Computed values

- TiNBr (Cmmm), at 6 GPa: PET-OMat-S (machine-learned potential) volume 15.6 Å³/atom; vs experimental value: TiNBr (Pmmn) at ambient pressure: volume = 18.26 Å³/atom (diffraction)
- Li3Fe3MnO8 (R-3m): PBE+U volume 9.9 Å³/atom
- trigonal HfZrNbS6 (P3m1, #156): PBE+D3(BJ) volume 20.5 Å³/atom
- TaW2MoS8 (Pmm2), -1% uniaxial strain along [100]: LDA volume 16.9 Å³/atom
- trigonal CaCd2P2 (P-3m1, #164): r2SCAN volume 22.5 Å³/atom; vs experimental value: volume = 22.28 Å³/atom (diffraction)
- bcc Fe (Im-3m), +1.5% biaxial strain in the (001) plane: EAM (force field) volume 11.9 Å³/atom; vs experimental value: unstrained Fe (Im-3m): volume = 11.78 Å³/atom (298 K, diffraction)
- Fe2CoNi (P4/mmm), -1.5% uniaxial strain along [100]: PBEsol volume 10.8 Å³/atom
- graphite (C) (P63/mmc): rev-vdW-DF2 volume 8.7 Å³/atom; vs experimental value: volume = 8.82 Å³/atom (diffraction)
- rhombohedral ScY2AlO6 (R3, #146): PBE volume 12.4 Å³/atom
- monoclinic Ti7NiSi8 (Cm, #8), at 4 gigapascals: PET-OMat-S (machine-learned potential) volume 14.3 Å³/atom
- tetragonal TaSbO5 (I4mm, #107): PET-OMAD-S (machine-learned potential) volume 18.5 Å³/atom
- ThCr2Si2-type KNi2Se2 (I4/mmm): PET-MAD-S 1.6 (machine-learned potential) volume 20.0 Å³/atom; vs experimental value: volume = 20.49 Å³/atom (300 K, diffraction)
- hexagonal MoReSe4 (P-6m2, #187), at 1.5 gigapascals: r2SCAN+D3(BJ) volume 19.8 Å³/atom
- orthorhombic CuBiO2 (Immm, #71), -1.5% biaxial strain parallel to (010): PBEsol volume 15.9 Å³/atom
- Ga2Al3PSb4 (R3m), -1% biaxial strain in the (0001) plane: LDA volume 26.3 Å³/atom
- orthorhombic Mg2ZnO3 (Immm, #71), +3% biaxial strain parallel to (001): PBEsol volume 9.9 Å³/atom
- face-centered cubic Pd: GFN1-xTB (tight binding) volume 15.8 Å³/atom; vs experimental value: volume = 14.71 Å³/atom (diffraction)
- rhombohedral InGaAl2O6 (R3, #146), uniaxial strain ∥ [11-20]: -3%: PBE volume 9.9 Å³/atom
- Ca2ZrSnO6 (P4/mmm): SevenNet-l3i5 (machine-learned potential) volume 13.9 Å³/atom
- fluorite-type CoSi2, -1% biaxial strain parallel to (111): SevenNet-l3i5 (machine-learned potential) volume 12.8 Å³/atom; vs experimental value: unstrained CoSi2 (Fm-3m): volume = 12.87 Å³/atom (diffraction)
- La2Ag4TlCd (P4/mmm): PBE volume 24.2 Å³/atom
- trigonal Mg6S5Se (P3m1, #156): PBE volume 23.7 Å³/atom
- triclinic NaGdCl4 (P-1, #2): PBE+U volume 27.0 Å³/atom
- cubic CsPbCl3, -0.8% biaxial strain parallel to (111): PBE volume 36.6 Å³/atom; vs experimental value: unstrained CsPbCl3 (Pm-3m): volume = 35.22 Å³/atom (diffraction)